We ran r²SCANh on Lu₁₄Na₄K₅RbO₂₆ (Pm) and found that its formation energy per atom is -3.17 eV per atom. We ran r²SCAN+rVV10 on InAlSb2 (P-4m2) and found that its rigidity modulus is 27 GPa and its Young's modulus of elasticity is 68 GPa. We ran r2SCAN on alpha-Ga₄GeO₈ and found that its cell volume per atom is 10.8 Å³/atom. Measurements on it find a volume of 10.84 Å³/atom (diffraction). When TcIrFe₂O₈ (P2) is calculated with r2SCAN, the calculated energy gap is 0.00 eV.